Sr2Cu in I4/mmm was studied in r2SCAN meta-GGA, where its resistivity from phonons at 300 K (in the basal plane) equals 25.52 μΩ cm, its resistivity from phonons at 300 K (along c) equals 21.57 μΩ cm, its electron-phonon coupling constant λ equals 0.367 and its electrons' mean free path at 300 K equals 7.829 nm.
Within HSE06 hybrid DFT, AlCTaTi in P-3m1 (remark: doubtful: it includes the strain energy of another functional's geometry) is found to have an energy of formation of -0.77 eV per atom.
Within HISS, CdP4STl4 in R3m (at 1.5 gigapascals) is found to have a calculated smallest direct gap of 0.335 eV.
Within r2SCAN meta-GGA, InMoO4F in C2/m (at 6 GPa) (remark: without LO-TO splitting) is found to have a top optical phonon of 1009 cm⁻¹.
Within HSE06 hybrid DFT, Al2PSb in R3m (+2.25% uniaxial strain along [0001]) is found to have a mean transverse strain of -0.460 %.
HfSnSe3S in Cm was studied in rVV10, where its hole mass (harmonic mean over directions) equals 0.690 m_e, its shear modulus (Hill average) equals 17.89 GPa, its Young's modulus (Hill average) equals 45.66 GPa, its highest zone-centre vibration of the computed cell equals 285.1 cm⁻¹, its energy of mixing from HfSnS4 and HfSnSe4 in the P3m1 structure equals 4.459 meV/atom and its Poisson's ratio (Hill average) equals 0.276.
Within r²SCAN+D3(BJ), S2Se4TiZr2 in P3m1 is found to have a lattice constant a of 3.672 Å, a lattice constant c of 18.01 Å, a density of 4.818 g/cm³ and a mean distance to the nearest neighbour of 2.588 Å.
Within AM05, RhSnSr in P4/nmm is found to have a density of states within about 0.4 eV of the Fermi level of 0.765 states/eV per atom.
Within Stillinger-Weber (force field), ordered HgS0.25Se0.75 in P-4m2 is found to have a volume of 27.4 Å³ per atom.
Within HSE06 hybrid DFT, Au3GeY in P4mm is found to have a calculated band gap of 0.00 eV.
Within GW (G₀W₀@r²SCAN), ordered Sc0.5In0.25Al0.25N in R3m is found to have a calculated band gap of 2.06 eV.
Within SevenNet-l3i5+D3(BJ) (machine-learned potential), S2Se4Zr3 in R3 (at 0.5 gigapascals) (remark: without LO-TO splitting) is found to have a top optical phonon of 334 cm⁻¹.
Nb2Ru in P-3m1 was studied in r2SCAN meta-GGA, where its lowest optical phonon at the zone centre (negative if imaginary) equals 172.4 cm⁻¹.
Ga2MgSe2Te2 in C2 was studied in MACE-MPA-0 (machine-learned potential), where its shear modulus (Hill average) equals 16.59 GPa, its Young's modulus (Hill average) equals 42.45 GPa, its Poisson's ratio (Hill average) equals 0.279, its longitudinal speed of sound in a polycrystal equals 3.441 km/s, its transverse speed of sound in a polycrystal equals 1.904 km/s and its elastic Debye temperature equals 203.5 K.
In the lab, unstrained InS (Pnnm) shows a volume of 23.29 Å³/atom (diffraction). InS in Pnnm (under biaxial strain of -0.5% in the (001) plane) was studied in r2SCAN meta-GGA, where its volume equals 24.6 Å³ per atom.
Within HSE06 hybrid DFT, CsRb2As in Fm-3m is found to have a calculated smallest direct gap of 1.359 eV.
Within PET-OMat-S (machine-learned potential), SrAu4P2 in R-3m is found to have a volume of 20.3 Å³ per atom.
PtS2Se2Ti in P-3m1 was studied in rVV10, where its density of states within about 0.2 eV of the Fermi level equals 0.403 states/eV per atom, its shear modulus (Hill average) equals 23.73 GPa, its Young's modulus (Hill average) equals 60.33 GPa, its elastic constant C11 equals 124.2 GPa, its elastic constant C12 equals 39.19 GPa and its elastic constant C13 equals 23.10 GPa.
Within WC, Fe2SnTi in Fm-3m (with the lattice vectors of TiRu2Sn) (remark: doubtful) is found to have a net moment of 0.57 μB per atom.
Within r2SCAN meta-GGA, Zr3Ta2Al in Cmmm is found to have a volume of 20.2 Å³ per atom.
wurtzite AsIn in P63mc (+1% [11-20] uniaxial strain) was studied in DFT-LDA, where its lowest optical phonon at the zone centre (negative if imaginary) equals 38.78 cm⁻¹.
As2B3InPSb in Pm was studied in r2SCAN meta-GGA, where its density of states within about 0.2 eV of the Fermi level equals 0.211 states/eV per atom.
Within HSE06 hybrid DFT, C4PbSi4Sn in P3m1 (with the lattice vectors of GeSi4C4Sn) is found to have a density of states within about 0.2 eV of the Fermi level of 0.261 states/eV per atom.
FeIn2Mn in Fm-3m was studied in DFT (PBEsol), where its volume equals 15.9 Å³ per atom.
Within MACE-MPA-0 (machine-learned potential), B19 MoIr in Pmma (-3% uniaxial strain along [001], other dimensions held) (remark: without LO-TO splitting) is found to have a top optical phonon of 220 cm⁻¹.
KLiO in F-43m was studied in rSCAN, where its mean electron mass equals 0.47 electron masses.
Within r2SCAN meta-GGA, BiIrS in Pca21 (with the lattice vectors of IrSbS) is found to have a mean distance to the nearest neighbour of 2.444 Å and a mean distance from the Bi site to its 4 nearest neighbours of 2.640 Å.
BeHgS3Zn in Imm2 (+1.5% biaxial strain in (100), no Poisson relaxation) was studied in ωB97X, where its calculated smallest direct gap equals 6.993 eV.
AlIr in P3m1 was studied in WC, where its density of states within about 0.2 eV of the Fermi level equals 0.634 states/eV per atom.
Within HSE06+D3, CaI6MgV in P312 (under biaxial strain of +2% in the (0001) plane) is found to have a calculated band gap of 3.95 eV.
L12 AgPt3 (under biaxial strain of +1.6% in the (001) plane) was studied in DFT-LDA (remark: without LO-TO splitting), where its top optical phonon equals 217 cm⁻¹.
β-Al2O5Ti in Cmcm (+2% [001] uniaxial strain) was studied in HISS, where its calculated band gap equals 5.61 eV.